Calculated properties

Crystal & Symmetry & Case & lab value & Theory & Remark & Result \\
\hline
ZrGeSi$_2$O$_8$ & C2 & C2 ordered phase, 100% dissimilar pairs & - & PBEsol & - & cell length a 7.461 angstrom; lattice parameter b 7.430 angstrom; lattice parameter c 7.422 angstrom; calculated density 2.809 g cm⁻³; mean distance to the closest neighbouring atom 1.665 angstrom \\
FeCoAl$_2$ & Fm$\bar{3}$m & - & - & PBE & - & cell length a 5.718 angstrom; calculated density 5.994 g cm⁻³; mean distance to the closest neighbouring atom 2.476 angstrom \\
WO$_3$ & P$\bar{4}$2$_1$m & - & WO3 (P21/c): density 7.27 g/cm³ & r²SCAN & - & cell length a 7.593 angstrom; lattice parameter c 3.891 angstrom; calculated density 6.864 g cm⁻³; mean distance to the closest neighbouring atom 1.798 angstrom; shortest interatomic distance involving W 1.777 angstrom \\
SnZnO$_2$ & Pm & 1 GPa & - & rev-vdW-DF2 & - & cell length a 4.455 angstrom; lattice parameter b 3.307 angstrom; lattice parameter c 5.252 angstrom; calculated density 5.076 g cm⁻³; mean distance to the closest neighbouring atom 1.957 angstrom; shortest O–X distance (X in the first shell) 1.910 angstrom \\
AgCoCrO$_4$ & Imma & - & - & PBE+U & - & cell length a 5.948 angstrom; lattice parameter b 6.444 angstrom; lattice parameter c 8.599 angstrom \\
MgCu2-type ZrW$_2$ & - & - & a = 7.62 Å (MgCu2 type), density 14.31 g/cm³ (Cu2Mg type) & PBE & - & cell length a 7.649 angstrom; calculated density 13.62 g cm⁻³; mean distance to the closest neighbouring atom 2.860 angstrom; shortest W–X distance (X in the first shell) 2.704 angstrom; maximum first-shell W–neighbour separation r$_{max}$ 2.704 angstrom \\
MnTi2SnO6 & R3 & - & - & PBEsol & - & cell length a 5.356 angstrom; lattice parameter c 13.69 angstrom; calculated density 5.352 g cm⁻³; mean distance to the closest neighbouring atom 1.962 angstrom \\
ordered W$_{0.5}$Mo$_{0.5}$S$_2$ & Cm & - & - & r²SCAN+D3(BJ) & - & cell length a 15.35 angstrom; lattice parameter b 3.171 angstrom; lattice parameter c 10.99 angstrom; calculated density 6.314 g cm⁻³; mean distance to the closest neighbouring atom 2.400 angstrom; lattice angle β of the conventional cell 126.6 deg \\
ordered Hf$_{0.5}$Zr$_{0.5}$N & P$\bar{6}$m2 & P$\bar{6}$m2 ordered phase, 17% dissimilar pairs & - & PBE & - & cell length a 3.172 angstrom; lattice parameter c 16.42 angstrom; calculated density 10.36 g cm⁻³; mean distance to the closest neighbouring atom 2.280 angstrom \\
Fe$_3$PtNi$_4$ & P4/mmm & - & - & PBEsol & - & cell length a 5.060 angstrom; lattice parameter c 3.567 angstrom; calculated density 10.86 g cm⁻³; mean distance to the closest neighbouring atom 2.502 angstrom; shortest Pt–X distance (X in the first shell) 2.530 angstrom; maximum first-shell Pt–neighbour separation r$_{max}$ 2.550 angstrom \\
TiV4Si3 & I4/mcm & - & - & r²SCAN & - & cell length a 9.508 angstrom; lattice parameter c 4.685 angstrom; calculated density 5.268 g cm⁻³; mean distance to the closest neighbouring atom 2.456 angstrom; shortest Si–X distance (X in the first shell) 2.343 angstrom; maximum first-shell Si–neighbour separation r$_{max}$ 2.728 angstrom \\
MnFe$_4$B$_2$P & I4/mcm & - & - & PBEsol & - & cell length a 5.415 angstrom; lattice parameter c 10.11 angstrom; calculated density 7.414 g cm⁻³; mean distance to the closest neighbouring atom 2.077 angstrom; shortest Mn–X distance (X in the first shell) 2.159 angstrom; maximum first-shell Mn–neighbour separation r$_{max}$ 2.159 angstrom \\
Ga5AlAs3Sb3 & R3 & - & - & PBEsol & - & cell length a 7.206 angstrom; lattice parameter c 20.60 angstrom; calculated density 5.192 g cm⁻³; mean distance to the closest neighbouring atom 2.510 angstrom \\
YHf$_2$Zr & Pmm2 & under uniaxial strain of +3.6% in the [001] direction & - & PBEsol & - & cell length a 3.224 angstrom; lattice parameter b 5.082 angstrom; lattice parameter c 5.870 angstrom; calculated density 9.275 g cm⁻³; mean distance to the closest neighbouring atom 3.141 angstrom; shortest Hf–X distance (X in the first shell) 3.098 angstrom \\
MnP-type NiSi & - & -1% (001) biaxial strain & NiSi (Pnma): a = 5.173, b = 3.338, c = 5.605 Å (diffraction, on the paper's own axes); unstrained NiSi (Pnma): density 5.92 g/cm³ & r²SCAN & - & cell length a 5.091 angstrom; lattice parameter b 3.276 angstrom; lattice parameter c 5.642 angstrom; calculated density 6.125 g cm⁻³; mean distance to the closest neighbouring atom 2.258 angstrom; shortest Ni–X distance (X in the first shell) 2.258 angstrom \\
CuInW$_2$O$_8$ & C2/c & - & a = 9.658, b = 11.65, c = 4.986 Å (X-ray diffraction, on the paper's own axes) & PBEsol & - & cell length a 9.534 angstrom; lattice parameter b 11.62 angstrom; lattice parameter c 4.970 angstrom; calculated density 8.136 g cm⁻³; mean distance to the closest neighbouring atom 1.897 angstrom; lattice angle β of the conventional cell 91.60 deg \\
TiPt$_3$Si$_4$ & Pm & +1.5% (001) biaxial strain & - & PBE & - & cell length a 5.670 angstrom; lattice parameter b 3.628 angstrom; lattice parameter c 6.126 angstrom; calculated density 9.823 g cm⁻³; mean distance to the closest neighbouring atom 2.469 angstrom; shortest Pt–X distance (X in the first shell) 2.425 angstrom \\
W$_5$Mo$_2$ & Fmmm & -1.5% (001) biaxial strain & - & PBE & - & cell length a 3.131 angstrom; lattice parameter b 4.426 angstrom; lattice parameter c 31.89 angstrom; calculated density 16.70 g cm⁻³; mean distance to the closest neighbouring atom 2.711 angstrom; shortest Mo–X distance (X in the first shell) 2.711 angstrom \\
ordered WS$_{1.5}$Se$_{0.5}$ & Cm & -1% (100) biaxial strain & - & PBE+D3(BJ) & - & cell length a 12.48 angstrom; lattice parameter b 3.156 angstrom; lattice parameter c 5.460 angstrom; calculated density 8.473 g cm⁻³; mean distance to the closest neighbouring atom 2.421 angstrom; shortest S–X distance (X in the first shell) 2.398 angstrom \\
LiFeC$_2$O$_6$ & R32 & - & - & PBE & - & cell length a 4.633 angstrom; lattice parameter c 16.24 angstrom; calculated density 3.017 g cm⁻³; mean distance to the closest neighbouring atom 1.469 angstrom; shortest C–X distance (X in the first shell) 1.296 angstrom; maximum first-shell C–neighbour separation r$_{max}$ 1.296 angstrom \\
ordered In$_{0.5}$Ga$_{0.5}$P & P3m1 & - & - & PBEsol & - & cell length a 3.987 angstrom; lattice parameter c 13.19 angstrom; calculated density 4.507 g cm⁻³; mean distance to the closest neighbouring atom 2.419 angstrom; shortest In–X distance (X in the first shell) 2.492 angstrom; maximum first-shell In–neighbour separation r$_{max}$ 2.545 angstrom \\
BiCoO$_2$S & P4mm & - & - & PBE & doubtful & cell length a 3.788 angstrom; lattice parameter c 5.264 angstrom; calculated density 7.297 g cm⁻³; mean distance to the closest neighbouring atom 2.073 angstrom \\
Pr2CrSbAs & P63/mmc & - & - & PBE & - & cell length a 4.482 angstrom; lattice parameter c 15.44 angstrom \\
ordered Zr$_{0.5}$Ti$_{0.5}$N & R$\bar{3}$m & +1% (0001) biaxial strain & - & LDA & - & cell length a 3.119 angstrom; lattice parameter c 14.95 angstrom; calculated density 6.610 g cm⁻³; mean distance to the closest neighbouring atom 2.167 angstrom; shortest Ti–X distance (X in the first shell) 2.143 angstrom; maximum first-shell Ti–neighbour separation r$_{max}$ 2.143 angstrom \\